{"compound": "monoclinic In₂Ga₃AlN₆", "space_group": "Cm, #8", "system": "-1.2% isotropic strain within the (100) plane", "method": "GFN1-xTB (tight binding)", "strain energy per atom [meV/atom]": 1.864, "average in-plane normal stress (+ tensile, − compressive) [GPa]": -1.778}
{"compound": "cubic Cs₂LiMnC₆N₆", "space_group": "Fm-3m, #225", "system": "ε = -3% along [110], all other strain components zero", "method": "DFT (PBE)", "remark": "doubtful", "DOS near EF (about ±0.4 eV) [states/eV per atom]": 0.231, "electron spin polarization in an energy window around EF [%]": -100}
{"compound": "cubic calcium sulfate", "space_group": "F-43m, #216", "system": "under 2 GPa", "method": "SCAN", "V/N [Å³ per atom]": 24, "expt.": "CaSO4 (Cmcm) at ambient pressure: volume 12.73 Å³/atom (diffraction)"}
{"compound": "Ni2HfTiO6", "space_group": "R3", "system": "+1.6% biaxial strain in the (0001) plane", "method": "PBEsol+U", "largest atomic spin magnetic moment [μ_B]": 1.800}